Computed values

Formula; Symmetry; Case; Theory; Remark; Result; measured
RuCo; P3m1; uniaxial [0001] strain of +0.8%; MACE-MPA-0 (machine-learned potential); -; volume per atom 13 Å^3/atom; -
hexagonal tungsten silicide; -; -; PBE; -; B0 220 GPa; WSi2 (I4/mmm): bulk modulus 222 GPa
Co2P (dicobalt phosphide); Pnma; uniaxial [001] strain of -0.75%; SevenNet-0 (machine-learned potential); -; volume per atom 11 Å^3/atom; unstrained Co2P (Pnma): volume 10.92 Å³/atom (diffraction)
AlIn3N4; Cm; -0.75% (010) biaxial strain; HSE06; -; theoretical energy gap 1.5 eV; -
HfC; R3m; +1.2% biaxial strain in the (11-20) plane; PBEsol; -; "ΔE vs. the undeformed cell 2.202 meV atom⁻¹; ⟨σ∥⟩ (tension positive) 2.029 GPa"; -
Sn3GeSi2; P3m1; -0.5% (10-10) biaxial strain; mBJ; -; theoretical minimum direct band gap 0.349 eV; -
HfZr2TiSe8; I-42m; -; PBEsol; without LO-TO splitting; maximum zone-center phonon frequency (no LO-TO splitting) 281 cm-1; -
NbW2MoS8; Pmm2; +1% biaxial strain in the (010) plane; PBE+D3(BJ); -; "density of electronic states g(E) within roughly 0.4 eV on either side of the Fermi level 0.226 states/eV per atom; ΔE vs. the undeformed cell 2.900 meV atom⁻¹; ⟨σ∥⟩ (tension positive) 2.725 GPa"; -
WMoO4; Cm; -; PBE+D3(BJ); -; "hole effective mass (harmonic mean over directions) 0.478 m0; VRH shear modulus G 59.81 GPa; isotropic Young's modulus in the Voigt–Reuss–Hill (VRH) scheme 151.0 GPa; VRH Poisson's ratio 0.263"; -
CrP2 (chromium diphosphide); P6/mmm; -; PBEsol; not the ground state; "calculated density 5.033 g/cm³; mean nearest-neighbour distance 2.437 Å; a-axis lattice constant 4.166 Å; unit-cell parameter c 2.502 Å; mean distance d_avg of the 3 nearest atoms from the P site 2.405 Å"; -
NaZnF3; Pnma; +1.5% biaxial strain in the (001) plane; PBEsol; -; volume per atom 12 Å^3/atom; unstrained NaZnF3 (Pnma): volume 11.72 Å³/atom (293 K, diffraction)
zinc-blende SiGe; F-43m; -; PBE0; -; theoretical minimum direct band gap 3.268 eV; -
Ag; Fm-3m; -; BLYP; -; theoretical energy gap 0.0 eV; band gap 0 eV (a metal, no gap)
MoReS2Se2; P-6m2; -; PBE; -; density of electronic states g(E) within roughly 0.2 eV on either side of the Fermi level 0.385 states/eV per atom; -
Cd3Hg3SSe5; P3m1; -; Stillinger-Weber (force field); without LO-TO splitting; maximum zone-center phonon frequency (no LO-TO splitting) 351 cm-1; -
FeGe2 (iron digermanide); Fmmm; +1% (110) biaxial strain; PBEsol; -; volume per atom 14 Å^3/atom; -